formula & symmetry & case & functional & remark & result & measured \\
\hline
Rh2NiSn & Fm-3m & (110) surface, 8.6 Å film & HSE06 & doubtful: it includes the strain energy of another functional's geometry & surface formation energy 0.97 J/m^2 & - \\
Rb$_2$LiAs & Cmcm, no. 63 & - & PET-MAD-S 1.6+D3(BJ) (machine-learned potential) & - & atomic volume 32.9 Å3/atom & - \\
YPtPdIn & P$\bar{3}$m1, no. 164 & neutral Y antisite on the In site (YIn) (next to 6 Pd), calculated in a cell of 32 atoms & r²SCAN & - & mean outward relaxation of the nearest neighbours around the defect 0.027 Å; maximum atomic displacement in the host lattice 0.065 Å & - \\
Sc$_3$Ga & Pm$\bar{3}$m, no. 221 & - & SevenNet-l3i5 (machine-learned potential) & - & B$_0$ 69 GPa & - \\
Mg$_2$YCu$_9$ & C2/m, no. 12 & neutral Cu antisite on the Mg site (CuMg), calculated in a cell of 36 atoms & r2SCAN+SOC & - & density of states within about 0.4 eV of the Fermi energy 0.401 states/eV per atom & - \\
Ca$_3$Pd$_2$ & P4/mbm, no. 127 & neutral vacancy on the Ca sublattice (VCa) (6-fold site), calculated in a cell of 30 atoms & r²SCAN & - & mean outward relaxation of the nearest neighbours around the defect 0.156 Å; maximum atomic displacement in the host lattice 0.255 Å & - \\
FeIr4Zn & - & (110) film, about 8 Å thick & PBEsol & not the ground state & calculated bandgap 0.00 eV & - \\
RhNi$_2$Al$_3$ & P4/mmm, no. 123 & - & HSE06 & - & density of states within about 0.4 eV of the Fermi energy 0.264 states/eV per atom & - \\
TiIr$_2$Cu & P4/mmm, no. 123 & neutral vacancy on the Ti sublattice (VTi), 32-atom cell, μ$_i$ = μ$_i$(pure element) & r2SCAN+SOC & - & ΔE$_f$ 4.58 eV & - \\
CeRuAsO & P4/nmm, no. 129 & - & PBEsol & - & unit cell dimension a 4.056 Å; lattice parameter c 7.912 Å; volumetric mass density 8.472 g/cm³; mean nearest-neighbor separation 2.371 Å; minimum nearest-neighbour distance 2.338 Å & a = 4.096 Å \\
ordered Hg$_{0.6}$Zn$_{0.4}$Te & Cm, no. 8 & neutral vacancy on the Zn sublattice (VZn) (site 1 of 2), calculated in a cell of 30 atoms & HSE06 & - & calculated largest eigenvalue gap in the neighborhood of the Fermi level 0.553 eV; calculated HOMO-LUMO energy gap ΔE$_{HL}$ 0.000 eV & - \\
BaPtBiO$_6$ & P312, no. 149 & neutral interstitial H (H$_{i}$), calculated in a cell of 27 atoms & r²SCAN & - & maximum atomic displacement in the host lattice 0.224 Å & - \\
ZnSnBi2 & I-42d & - & SG4 & doubtful: it includes the strain energy of another functional's geometry & formation enthalpy 0.15 eV per atom & - \\
Si3GeO8 & P21212 & - & r²SCAN & - & electron effective mass m* 0.56 m0 & - \\
Ga$_2$TeS$_4$ & C2/m, no. 12 & - & rev-vdW-DF2 & - & atomic volume 23.3 Å3/atom & - \\
silicon(IV) sulfide & C2/c, no. 15 & - & rev-vdW-DF2 & - & G$_{VRH}$ 7.66 GPa; Young's modulus E in the Hill approximation 19.98 GPa; polycrystalline Poisson's ratio ν (Hill average) 0.305 & - \\
CuGaTe2 & - & (110) film, about 8 Å thick, with S for the outermost Te & LDA & - & IP 5.14 eV & - \\
ordered In$_{0.5}$Ga$_{0.5}$As & Pmc2$_1$, no. 26 & - & r²SCAN & - & unit cell dimension a 4.141 Å; unit cell dimension b 7.206 Å; lattice parameter c 6.837 Å & - \\
ordered HfVSi$_{0.5}$Ge$_{0.5}$ & Cmcm, no. 63 & - & MACE-MPA-0 (machine-learned potential) & - & formation enthalpy -0.65 eV per atom & - \\
CaPtP & P$\bar{6}$m2, no. 187 & (11$\bar{2}$0) slab, thickness t = 16.1 Å & PBEsol & - & surface formation energy 1.34 J/m^2 & - \\
Ba$_3$RuN$_3$ & P6$_3$/m, no. 176 & neutral vacancy on the N sublattice (VN), calculated in a cell of 28 atoms & r²SCAN & - & mean outward relaxation of the nearest neighbours around the defect 0.237 Å; maximum atomic displacement in the host lattice 0.237 Å & - \\
CZGeSe & I$\bar{4}$, no. 82 & - & OFR2 & doubtful: it includes the strain energy of another functional's geometry & formation enthalpy -0.38 eV per atom & - \\
YScSi3Ge3 & C2/m & - & r²SCAN & - & B$_0$ 88 GPa & - \\
ordered Rb$_{1.5}$Na$_{0.5}$WO$_4$ & P$\bar{3}$m1, no. 164 & As-on-O substitution (AsO) (2-fold site), 1 out of 16 & r²SCAN & - & cell spin magnetic moment 1 μ_B; maximum local spin moment 0.413 μ_B & - \\